tetragonal MnSb$_{2}$ (space group I4/mcm, tetragonal) / LDA / density of states within about 0.4 eV of the Fermi energy: 0.669 states/eV per atom / spin polarisation of the electronic states near the Fermi level: -7.00 % / maximum atom-resolved spin moment: 3.038 Bohr magnetons [experiment: MnSb2 (Pnnm): ordered moment 2.7 μB (for Mn, 4 K, powder neutron diffraction)]